Relaxed structures from a DFT study of InSb (F-43m) with Bi on 3.12% of the Sb sites (4.5×10²⁰ cm⁻³); periodic array of neutral dopants, at the undoped r2SCAN+rVV10 lattice

They can include metastable forms, forms that only their symmetry keeps from distorting, and reference structures, such as a clean host or a free molecule. Many lattices were held, and may come from another functional.

A doped cell (1 Bi, 32 In and 31 Sb atoms), relaxed in r2SCAN on the undoped crystal's lattice:
64
Lattice="13.0415 0 0 0 13.0415 0 0 0 13.0415" pbc="T T T"
In 0 0.001 0
In 3.262 3.263 0
In 9.78 3.261 0.001
In 6.519 6.522 0.003
In 3.26 9.782 0.003
In 9.778 9.78 -0.001
Sb 1.638 1.629 1.624
Sb 8.141 1.633 1.624
Sb 4.889 4.893 1.632
Sb 11.408 4.902 1.623
Sb 1.631 8.152 1.632
Sb 8.149 8.153 1.632
Sb 4.89 11.411 1.632
Sb 11.413 11.404 1.624
In 0.029 3.293 3.234
In 9.751 13.013 3.235
In 3.262 0.001 3.262
In 6.518 3.262 3.263
In 3.264 6.527 3.263
In 9.779 6.524 3.263
In -0.001 9.78 3.262
In 6.516 9.779 3.263
Sb 4.89 1.632 4.893
Bi 11.408 1.636 4.898
Sb 1.639 4.902 4.897
Sb 8.137 4.905 4.891
Sb 4.888 8.155 4.894
Sb 11.41 8.152 4.893
Sb 1.637 11.405 4.891
Sb 8.141 11.404 4.896
In 6.518 0.002 6.524
In 3.261 3.261 6.523
In 6.513 6.529 6.525
In 13.04 6.524 6.524
In 3.262 9.78 6.524
In 9.781 9.78 6.524
In 9.745 3.298 6.559
In 0.029 13.014 6.555
Sb 1.639 1.634 8.164
Sb 8.137 1.63 8.165
Sb 4.89 4.893 8.155
Sb 11.412 4.905 8.166
Sb 1.63 8.153 8.154
Sb 8.149 8.153 8.155
Sb 4.889 11.412 8.155
Sb 11.408 11.403 8.164
In 3.264 0.001 9.789
In 9.779 0.002 9.785
In 6.514 3.263 9.791
In 13.04 3.263 9.785
In 3.259 6.522 9.784
In 9.779 6.529 9.791
In 0 9.778 9.789
In 6.52 9.783 9.784
Sb 4.888 1.632 11.416
Sb 11.411 1.631 11.414
Sb 1.629 4.893 11.415
Sb 8.149 4.893 11.415
Sb 4.89 8.152 11.413
Sb 11.41 8.155 11.416
Sb 1.631 11.412 11.414
Sb 8.149 11.413 11.415
In 6.515 0.001 13.04
In 0 6.527 13.04
